First-principles data

PBEsol run on NbP (I41md) (remark: doubtful) finished: Hill shear modulus = 104.2 GPa, Hill-averaged Young's modulus = 266.9 GPa, elastic modulus C11 = 353.8 GPa, elastic modulus C12 = 158.5 GPa, elastic modulus C13 = 138.9 GPa, elastic modulus C33 = 265.7 GPa [experiment: C11 350 GPa (tetragonal non-centrosymmetric, single crystal, 77 K, ultrasound pulse-echo), C33 270 GPa (tetragonal non-centrosymmetric, single crystal, 77 K, ultrasound pulse-echo)]
EAM (force field) run on Ta2W2Mo (I4mm) (remark: without LO-TO splitting) finished: highest-frequency Γ mode without LO–TO splitting = 202 cm^-1
PBE run on MgZnF4 (P-421m), (100) slab, 7.1 Å film finished: ionization energy = 8.83 eV
r2SCAN run on RuAs4 (P21/c), (010) slab, 5.1 Å film finished: surface energy per unit area = 0.83 J/m^2
PBEsol run on In2NP (P3m1), (11-20) slab, 5.7 Å film finished: calculated minimum direct energy gap = 0.701 eV
PET-MAD-S 1.6 (machine-learned potential) run on LaAl4 (I4/mmm), (100) slab, 4.3 Å film finished: surface energy per unit area = 1.06 J/m^2
PBE run on Ir2Al9 (P21/c), (001) slab, 4.4 Å film finished: surface energy per unit area = 1.58 J/m^2
PBE run on lanthanum aluminum germanide (I41md), (110) slab, 6.2 Å film finished: surface energy per unit area = 0.93 J/m^2
PBE run on CrB-type strontium monosilicide, (001) slab, 16.2 Å film finished: electronic density of states near the Fermi level (within about 0.2 eV) = 0.278 states/eV per atom
HSEsol run on Ga2SSe, sheet finished: calculated bandgap energy = 2.87 eV
PET-OMat-S+D3(BJ) (machine-learned potential) run on 3R-MoSSe (R3m), sheet, 2 layers finished: energy of cleavage = 0.56 J/m^2
PBEsol+D3 run on Sn2SSe3 (Cm) (remark: doubtful) finished: electron band mass = 0.33 m_0
PBE+D3 run on Bi3Sb3Se4Te5 (P1) finished: calculated widest gap in the density of states around EF = 0.290 eV, calculated HOMO-LUMO energy gap ΔEHL = 0.290 eV
PBEsol+D3(BJ) run on CdZnCl4 (C2/m) finished: mean atomic volume = 21.4 Å3/atom
WC run on HfZrP2ICl, free-standing 2D crystal finished: ionization energy = 5.57 eV
LDA run on CsPb2Br5 (I4/mcm), neutral Br vacancy (4-fold site), 32-atom cell, from the pure elements finished: formation energy = 3.49 eV
PBEsol run on ruthenium (Fm-3m), (111) slab, 11.0 Å film finished: electronic density of states near the Fermi level (within about 0.2 eV) = 1.296 states/eV per atom
PBE run on Ge2SiN4 (Cc), neutral Ge vacancy (site 1 of 2), 28-atom cell, from the pure elements (remark: doubtful: it includes the strain energy of another functional's geometry) finished: formation energy = 7.05 eV
PBE run on Al2GeSiO7 (Cm), (010) surface, 11.8 Å film (remark: doubtful: it includes the strain energy of another functional's geometry) finished: surface energy per unit area = 1.68 J/m^2
PBEsol run on MgZn3O4 (I-42m), neutral O vacancy, under +2.4% of biaxial strain in the (001) plane, 32-atom cell, from the pure elements finished: formation energy = 4.32 eV
PBE run on lithium magnesium nitride (Pnma), (001) slab, 12.5 Å film (remark: doubtful: it includes the strain energy of another functional's geometry) finished: surface energy per unit area = 1.76 J/m^2
WC run on SiGe (P63mc), neutral Ge vacancy (site 2 of 2), 32-atom cell, Ge-rich (remark: doubtful: it includes the strain energy of another functional's geometry) finished: formation energy = 2.14 eV
PBE run on LiSiNO (Pca21), (100) surface, 10.5 Å film finished: average nearest-neighbor distance = 1.704 Å, slab thickness between the outermost nuclei = 8.902 Å, minimum distance between any two atoms = 1.586 Å
HSE06@PBE run on wurtzite MgSe (P63mc), (10-10) surface, 14.6 Å film finished: CBM depth below vacuum = 3.31 eV